Computed values

Formula, Symmetry, System, Theory, Remark, Result, experimental value
LiRuO3, "P21/m, monoclinic", -, HSE12s, -, theoretical band gap 0.00 eV, -
CaYCuSTe2, "Cmcm, orthorhombic", "bismuth-for-calcium substitution (Bi_Ca), on 1 of 6 sublattice sites", PET-OMat-S (machine-learned potential), -, substitution energy 4.08 eV, -
Gd2BiO2, I4/mmm, "(100) surface, 7.7 Å film", r²SCAN, doubtful, work function 3.10 eV, -
(10-10)-oriented RbAgF2 surface, "R-3m, rhombohedral", 3.5 Å thick layer, HSE06, -, electron affinity 2.31 eV, -
LaY2AlC, "P4/mmm, tetragonal", "neutral vacant lanthanum site (Va_La), supercell size: 40 atoms", PBEsol, -, density of states within about 0.4 eV of the Fermi level 0.696 states/eV per atom, -
BaCoNiP2, "I-4m2, tetragonal", -, PBEsol, -, elastic constant C33 123.9 GPa; elastic constant C44 51.29 GPa; Poisson's ratio (Hill average) 0.293; longitudinal speed of sound in a polycrystal 4.846 km/s; transverse speed of sound in a polycrystal 2.623 km/s; elastic Debye temperature 336.4 K, -
(001)-oriented NbGa surface, "I41/amd, tetragonal", 19.7 Å thick layer, HSE06, -, work function 4.03 eV, -
RuNi4Al5, "C2/m, monoclinic", -, PBEsol, without LO-TO splitting, highest zone-center phonon frequency 385 cm⁻¹, -
CaAg2GeSi, "I4mm, tetragonal", "neutral silicon antisite on the germanium site (Si_Ge), 25-atom supercell, elemental reference states", r²SCAN-L, doubtful: it includes the strain energy of another functional's geometry, formation energy 0.07 eV, -
Na3H2I, "Immm, orthorhombic", -, r²SCAN, -, formation energy -0.70 eV per atom, -
K2BeGeCl6, R3, -, r²SCAN, -, volume 30.3 Å³ per atom, -
ordered PtSSe0.5Te0.5, "Cm, monoclinic", "neutral interstitial copper (Cu_i), 36-atom supercell, elemental reference states", rVV10, -, formation energy 1.29 eV, -
Al2B4SbPAs4, "Cm, monoclinic", -, PBEsol, -, bulk modulus 104 GPa, -
La3BiO, "R-3m, rhombohedral", "tungsten-for-bismuth substitution (W_Bi), on 1 of 7 sublattice sites", HSE06, -, substitution energy 3.78 eV, -
HfTa3C2, P-3m1, "Y substituting for Hf, 1 in 6", r²SCAN, -, density of states within about 0.4 eV of the Fermi level 0.495 states/eV per atom, -
Mg2CuF8, "C2/m, monoclinic", -, SevenNet-l3i5 (machine-learned potential), -, formation energy -2.38 eV per atom, -
B35 FeGe, -, -, r²SCAN, -, density of states within about 0.4 eV of the Fermi level 0.571 states/eV per atom; spin polarisation near the Fermi level -7.17 %; largest spin moment on one atom 2.107 μB, "ordered moment 1.67 μB (hexagonal, for Fe, 4.2 K)"
LiYS2, "I41/amd, tetragonal", "neutral vacant yttrium site (Va_Y), supercell size: 32 atoms", r²SCAN, "doubtful: the moment doesn't fit the electron count, so bands are partly filled on this k-mesh", theoretical widest gap near the Fermi level 2.179 eV; theoretical gap between filled and empty levels 0.000 eV, -
VCo3, Pm-3m, "(111) surface, 10.0 Å film", r²SCAN, doubtful, net magnetic moment 0.54 μB per atom, -
BeCdHgTe3, Cm, "(010) surface, 10.9 Å film", WC, -, electron affinity 3.89 eV, -
(110)-oriented Rb2IrO2F4 surface, "C2/m, monoclinic", 5.2 Å thick layer, LDA, -, net magnetic moment 0.11 μB per atom, -
L21 Rh2CuSn, -, -, PET-OMat-S (machine-learned potential), -, volume 15.0 Å³ per atom, volume 14.51 Å³/atom (diffraction)
ScTiNi4Al2, "P4/mmm, tetragonal", "indium-for-aluminum substitution (In_Al) (14-fold site), on 1 of 8 sublattice sites", HSE06, -, density of states within about 0.4 eV of the Fermi level 0.436 states/eV per atom, -
Co2HfSi2, I4/mmm, -, r²SCAN+rVV10, -, density of states within about 0.4 eV of the Fermi level 0.467 states/eV per atom, -